Li4Au2AgAl (R-3m) by PBEsol => heat of formation -0.37 eV atom⁻¹
L12 ScGa3 by r2SCAN (remark: doubtful) => D(E) averaged from about 0.2 eV below to about 0.2 eV above EF 0.422 states/eV per atom, mean Fermi velocity ⟨vF⟩ 6.307 10⁵ m/s
InBP2 (P-4m2) by PBEsol => lowest ω_opt(Γ) (< 0 if imaginary) 114.7 cm⁻¹
KAgBrI (R3m), at 1 gigapascals by LDA => calculated minimum vertical band gap 2.324 eV
Ca2VNbO6 (P4/mmm) by CHGNet 0.3.0 (machine-learned potential) => lowest ω_opt(Γ) (< 0 if imaginary) -159.6 cm⁻¹
InGa3Al2N6 (Cm), +1.5% isotropic strain within the (001) plane by HSE06@PBE => calculated minimum vertical band gap 2.735 eV
Cd2ZrTiO4S2 (I4mm) by MACE-MPA-0 (machine-learned potential) => heat of formation -1.95 eV atom⁻¹
In3GaS6 (R3), -1.5% isotropic strain within the (0001) plane by r2SCAN => a-axis length 6.397 Å, length of lattice vector c 17.66 Å, crystal density 4.827 g/cc, mean NN distance 2.486 Å, shortest In–neighbor distance in the first coordination shell 2.532 Å, distance from In to its farthest first-shell neighbor 2.722 Å
wurtzite BAs (P63mc) by HSE06 => calculated E_gap 1.81 eV; vs experiment: BAs (cubic (zinc blende), F-43m): band gap 1.82 eV (single crystal, 300 K, UV-visible absorption)
TeI, sheet, -1.5% biaxial strain in its plane by HSE06@PBE => calculated minimum vertical band gap 1.503 eV
HfZrSn2S8 (P3m1) by PBE+D3(BJ) (remark: without LO-TO splitting) => highest-frequency Γ mode without LO–TO splitting 357 cm⁻¹
wurtzite BN by rSCAN => atomic volume 5.9 Å3/atom; vs experiment: BN (F-43m): volume 5.91 Å³/atom (diffraction)